First-principles data

We ran PET-OMAD-S (machine-learned potential) on In4PAs2Sb (P-4m2) and found that its compression modulus is 52 GPa. We ran DFT (PBEsol) on Cs2Rb3AgO2Te (Pmm2) and found that its compression modulus is 21 GPa. When TlSbF6 (R-3) is calculated with DFT (PBEsol), the compression modulus is 14 GPa. We ran DFT (PBEsol) on PdNiSn4 (P4/mmm) and found that its compression modulus is 93 GPa. We ran DFT (PBEsol) on MgSnPAs (I212121) and found that its compression modulus is 55 GPa. When magnesite (MgCO3) is calculated with PET-OMAD-S (machine-learned potential), the compression modulus is 110 GPa. When MgCO3 (R-3c) is measured, the bulk modulus is 113.8 GPa (calcite-type rhombohedral, acoustic measurement). We ran PET-OMAD-S (machine-learned potential) on La3Ga (I4/mmm) and found that its compression modulus is 42 GPa. We ran DFT (PBEsol) on Ti3Zn2Al (P4/mmm) and found that its compression modulus is 121 GPa. When Ba2SiSe5 (Cm) is calculated with r2SCAN meta-GGA, the compression modulus is 29 GPa. When Ta3W2Mo (Cmmm) is calculated with PET-OMat-S (machine-learned potential), the compression modulus is 232 GPa. We ran N12 on Cd2HgZnTe4 (Pmm2) and found that its compression modulus is 40 GPa. We ran HSE03 on YOs2GeAs (I4mm) and found that its compression modulus is 172 GPa.